MACE-MPA-0 (machine-learned potential) gives orthorhombic HfTi2TaSi4 in Pmmm, no. 47 (under an applied pressure of 4 GPa) a mean atomic volume of 15.1 A^3/atom.
PET-OMat-S (machine-learned potential) gives orthorhombic Al6PNAs4 in Pmm2, no. 25 a mean atomic volume of 20.4 A^3/atom.
LDA predicts that tetragonal WMoIrO9 in P4mm, no. 99 (remark: doubtful: it includes the strain energy of another functional's geometry) has a formation enthalpy of -1.80 eV atom⁻¹.
PET-MAD-S 1.6 (machine-learned potential) gives rutile-type ruthenium dioxide (under uniaxial strain of +0.5% in the [001] direction) a mean atomic volume of 10.4 A^3/atom. Experimentally, unstrained RuO2 (P42/mnm) has a volume of 10.46 Å³/atom (diffraction).
PBEsol gives orthorhombic FeCoPtNi in Pmmm, no. 47 a near-Fermi-level density of states (DOS, window half-width ≈ 0.2 eV) of 0.732 states/eV per atom, an average electron speed at the Fermi level of 3.661 10⁵ m/s, a spin polarization around the Fermi energy of -47.53 % and a highest spin magnetic moment among all atomic sites of 2.894 μ_B.
PBEsol predicts that orthorhombic HFeS2 in Cmcm, no. 63 (remark: doubtful) has a lattice constant a of 3.330 Å, a unit-cell edge length b of 14.64 Å, a c of 4.354 Å, a density of 3.785 g/cm^3 and an avg. NN distance r_NN of 1.915 Å.
PET-MAD-S 1.6 (machine-learned potential) gives BiAuPdSn in P3m1 a mean atomic volume of 23.0 A^3/atom.
PBE predicts that FeCoSi in P-3m1 (+1.2% biaxial strain in the (0001) plane) has a highest spin magnetic moment among all atomic sites of 2.714 μ_B and an average in-plane stress (σ_xx + σ_yy)/2 (tensile > 0) of 5.235 GPa.
PBE predicts that rhombohedral NiZn in R-3m, no. 166 (initialized in the C2/m phase) has a mean atomic volume of 12.2 A^3/atom. In experiments on NiZn (Pm-3m), the volume is 12.30 Å³/atom (diffraction).
PBE gives c-Zr3N4 in I-43d a frequency of the lowest Γ-point optical mode (negative values denote imaginary frequencies) of 127.3 cm^-1.
PBE0@PBE gives rhombohedral ordered LiTa0.5Nb0.5O3 in R-3, no. 148 (ε_biax = +2% in the (0001) plane, all other strains zero) a calculated band gap of 5.37 eV.
PET-OMat-S (machine-learned potential) gives orthorhombic In3P2As in Imm2, no. 44 a mean atomic volume of 27.5 A^3/atom.